Simulation summary

Crystal & Symmetry & Case & experiment & Functional & Remark & Result \\
\hline
L10 FeNi & No. 123 & +3% uniaxial strain along [001], other dimensions held & unstrained Fe0.5Ni0.5 (alloy, Fm-3m): saturation moment per atom 1.65 μB (magnetisation) & revPBE & - & magnetic moment 1.69 Bohr magnetons per atom \\
AuC$_{6}$ & No. 191 & - & - & optB88-vdW & doubtful: it relaxed to a cell whose proportions differ from the given one's by over 8% & computed energy gap 0.00 eV \\
HfO$_{4}$Ti & No. 12 & +4.5% biaxial strain in the (001) plane & - & PBEsol & - & largest Ti–ligand distance in the first coordination shell 2.087 Å; out-of-plane strain normal to (001) -2.347 % \\
Ge$_{3}$Ni$_{2}$PdTaTi$_{2}$ & No. 38 & +1.5% biaxial strain in the (001) plane, other dimensions held & - & PBE & doubtful: the average over energy may be far from the value at the Fermi level itself, and can even change the other way & density of electronic states g(E) within roughly 0.2 eV on either side of the Fermi level 0.548 states/eV per atom \\
Ba$_{2}$BiPbS$_{6}$ & No. 12 & - & - & SevenNet-l3i5 (machine-learned potential) & - & K$_{0}$ 48 GPa \\
2H-SeZn & - & at 2 GPa & SeZn (P63mc) at ambient pressure: volume 22.39 Å³/atom (diffraction) & PET-OMAD-S (machine-learned potential) & - & atomic volume 21.7 A^3/atom \\
GaInSSe & - & nanosheet & - & PBE+D3(BJ) & without LO-TO splitting & top zone-centre optical mode 306 cm-1 \\
SeTeZn$_{2}$ & No. 156 & - & - & PET-OMat-S+D3(BJ) (machine-learned potential) & - & heat of formation -0.49 eV/atom \\
Fe2O3 & R-3c & -3% biaxial strain in the (0001) plane & unstrained Fe2O3 (α (hematite), R-3c): saturation moment per atom 0.002 μB (in a saturating field, along perpendicular to [111], weak ferromagnetic moment of canted antiferromagnet) & LDA & - & magnetic moment 0.40 Bohr magnetons per atom \\
Ti2O3 & R-3m & at 3 GPa & Ti2O3 (α, R-3c) at ambient pressure: band gap 0.1 eV (approximate value) & B3PW91 & doubtful: the step to a band edge, which was taken from another method's bands, may not hold here & computed energy gap 2.42 eV \\
HfSSe & No. 156 & - & - & r2SCAN+D3(BJ) & - & m$_{h}$* (harmonic average over directions) 0.332 m0 \\
Hf$_{2}$IrSi$_{8}$Ti$_{5}$ & No. 6 & - & - & LDA & - & density of electronic states g(E) within roughly 0.4 eV on either side of the Fermi level 0.497 states/eV per atom \\
Rb2MnF4 & I4/mmm & +1.5% biaxial strain in the (001) plane, other dimensions held & - & PET-OMat-S (machine-learned potential) & - & energy relative to the unstrained structure 2.277 meV/atom; mean biaxial stress (tension positive) 1.253 GPa \\
MnSn$_{2}$ & No. 140 & - & volume 19.94 Å³/atom (157 K, diffraction) & PET-OMat-S (machine-learned potential) & - & atomic volume 19.3 A^3/atom \\
KAu3S2 & C2/m & - & - & r2SCAN & - & minimum distance from S to its nearest neighbors 2.306 Å; largest S–ligand distance in the first coordination shell 2.339 Å \\
NaBiZr2O6 & P4/mmm & - & - & PBEsol & - & ρ 6.161 g cm⁻³; mean nearest-neighbour (NN) spacing 2.208 Å; length of lattice vector a 4.081 Å; unit-cell edge length c 8.261 Å; ⟨d⟩ from the Na site to its 12 NNs 3.033 Å \\